Computed values

## VO2 (I4/m)
r²SCAN+U results
bulk modulus B0: 148 GPa
observed: VO2 (monoclinic M1, P21/c): bulk modulus 194 GPa (single crystal, 300 K, single-crystal XRD equation of state)